First-principles data

formula & symmetry & case & functional & mean atomic volume [A^3/atom] & experiment \\
\hline
BaCaGe2O6 & P-1 & no spin & r²SCAN & 14.9 & - \\
MnBeF$_6$ & No. 11 & - & r²SCAN & 12.7 & - \\
HfZnN & No. 7 & - & r²SCAN & 12.9 & - \\
In$_2$W$_3$Ti$_5$ & No. 194 & - & r²SCAN & 18.2 & - \\
bromellite (BeO) & - & - & r2SCAN+rVV10 & 6.8 & volume = 6.90 Å³/atom (diffraction) \\
LaBiPdS5 & P21 & - & r2SCAN+rVV10 & 21.9 & - \\
NiFe2SnO6 & Pnnm & - & r2SCAN+U & 11.1 & - \\
Fe$_2$MnO$_4$ & No. 74 & - & r2SCAN+U & 11.0 & Fe2MnO4 (Fd-3m): volume = 10.96 Å³/atom (diffraction) \\
Pt$_3$Y$_2$Si & No. 7 & - & r²SCAN & 19.2 & - \\
La$_3$SrSbSe$_4$ & No. 146 & - & r2SCAN+rVV10 & 29.1 & - \\
Zn$_3$Cu$_2$S$_4$ & No. 194 & - & r2SCAN+rVV10 & 17.8 & - \\
HfCo6Pd8 & P-3 & - & r²SCAN & 13.7 & - \\
SnCo$_3$Si & No. 62 & - & r²SCAN & 13.4 & - \\
InHg$_3$Li$_3$Sb$_4$ & No. 215 & - & r2SCAN+rVV10 & 26.5 & - \\
ZrAlScSe$_5$ & No. 62 & - & r2SCAN+rVV10 & 26.3 & - \\
Rh3CuAl4 & P4/mmm & - & r²SCAN & 13.1 & - \\
Ta$_3$LiN$_4$ & No. 58 & - & r²SCAN & 10.1 & - \\
CsBiMoSe5 & P21 & - & r²SCAN & 31.9 & - \\
MoZr$_2$N$_3$ & No. 189 & - & r²SCAN & 12.3 & - \\
Ba$_2$Tl$_2$GeSe$_5$ & No. 4 & - & r²SCAN & 35.0 & - \\
Sn$_2$HfO$_6$ & No. 139 & - & r2SCAN+rVV10 & 10.8 & - \\
Y$_2$Sr$_2$CP$_2$ & No. 64 & - & r²SCAN & 25.1 & - \\
Pt$_2$CoTe$_4$ & No. 164 & - & r2SCAN+rVV10 & 22.9 & - \\
InTbSiO$_5$ & No. 74 & - & r²SCAN & 14.0 & - \\